DFT results

[DFT-HSE06] iridium silicide (Ir3Si) (I4/mcm): calculated VBM–CBM gap = 0.0 eV
[MS2] NaCl-type mercury monoxide, under an applied pressure of 4 GPa: calculated VBM–CBM gap = 0.0 eV; vs measured: HgO (Pnma) at ambient pressure: band gap 2.2 eV
[DSH] RbNaCu4Cl4I2 (Pm): calculated VBM–CBM gap = 5.1 eV
[HSE12] calcium platinum oxide (CaPtO3) (Cmcm), shear strain of +1.5% between the [100] and [010] directions: calculated VBM–CBM gap = 3.6 eV
[GW (G₀W₀@r²SCAN)] MgSn3O4 (P4mm): calculated VBM–CBM gap = 1.0 eV
[DFT (LDA)] VSn3S3Se5 (Pm): calculated VBM–CBM gap = 0.0 eV
[rev-vdW-DF2] hafnium titanium molybdenum telluride (HfTi3MoTe10) (P3m1): calculated VBM–CBM gap = 0.0 eV
[r²SCAN-L] Hf3ZrSb2As2 (P-3m1), ε_biax = +3% in the (10-10) plane: calculated VBM–CBM gap = 0.0 eV
[DFT-HSE06] SbGaO3 (Pm-3m): calculated VBM–CBM gap = 2.0 eV
[DFT-PBEsol] Pd2AuBi4 intermetallic (R-3m), under an applied pressure of 3 GPa: calculated VBM–CBM gap = 0.0 eV
[r²SCAN+rVV10] Si2GeSn (P2/m), ε_biax = +1.5% in the (010) plane: calculated VBM–CBM gap = 0.0 eV
[DFT-HSE06] AuIn3P2Te2 (P-4m2): calculated VBM–CBM gap = 0.3 eV
[HISS] Ni3Co (P63/mmc), +2.4% biaxial strain in the (0001) plane: calculated VBM–CBM gap = 0.0 eV
[TASK] TiRhAuSn (F-43m), on the lattice of TiRhCuSn: calculated VBM–CBM gap = 0.0 eV
[DFT-HSE06] ytterbium iron germanide (YbFe2Ge2) (I4/mmm), alternating spin-up and spin-down (110) planes: calculated VBM–CBM gap = 0.0 eV; vs measured: YbFe2Ge2 (I4/mmm): band gap 0 eV (a metal, no gap)
[WC] niobium diarsenide (NbAs2) (C2/m): calculated VBM–CBM gap = 0.0 eV; vs measured: band gap 0 eV (a metal, no gap)
[WC] Ge4STe3 (R3m): calculated VBM–CBM gap = 0.2 eV
[PBEsol+DMFT] chromic anhydride (CrO3) (Pm-3m) (remark: not the ground state): calculated VBM–CBM gap = 0.0 eV; vs measured: CrO3 (phase not stated): optical gap 2.0 eV (crystalline phase)
[DFT-r2SCAN] tungsten molybdenum silicide (W3MoSi2) (Fmm2), same cell size and shape as Ta3MoSi2: calculated VBM–CBM gap = 0.0 eV
[DFT (LDA)] GST-124 (GeSb2Te4) (I-4m2): calculated VBM–CBM gap = 0.0 eV
[HSE12] gold vanadium fluoride (AuVF6) (R-3): calculated VBM–CBM gap = 2.4 eV
[DFT-HSE06] Zr8OsRu intermetallic (P-1), -1.6% [001] uniaxial strain: calculated VBM–CBM gap = 0.0 eV
[DFT-HSE06] PbGeSeO6 (P312), -0.75% uniaxial strain along [0001]: calculated VBM–CBM gap = 3.3 eV
[BLYP] Ga4Al2N5P (Cm): calculated VBM–CBM gap = 0.2 eV
[HSE03] cobalt gallium germanide (Co3GaGe2) (P6/mmm): calculated VBM–CBM gap = 0.0 eV
[DFT-HSE06] RaSrSTe (Cm): calculated VBM–CBM gap = 2.5 eV
[HSE03] C14H20CuF12N2O2 (P2/c), under an applied pressure of 1.5 GPa: calculated VBM–CBM gap = 3.4 eV
[PBEsol+DMFT] titanium vanadium oxide (TiVO4) (C2/m): calculated VBM–CBM gap = 0.5 eV
[DFT-HSE06] FeB-type titanium monosilicide, shear strain of +2.4% between the [001] and [100] directions: calculated VBM–CBM gap = 0.0 eV; vs measured: unstrained TiSi (Pnma): band gap 0 eV (metallic, no gap)
[DFT-PBEsol] Co4Au (I4/m), spins ferromagnetic: calculated VBM–CBM gap = 0.0 eV
[PBEsol+DMFT] rubidium palladium platinum oxide (Rb2PdPtO4) (Amm2), ε_biax = +2.4% in the (100) plane: calculated VBM–CBM gap = 0.0 eV
[WC] Ce2TiO6 (P-3m1): calculated VBM–CBM gap = 1.1 eV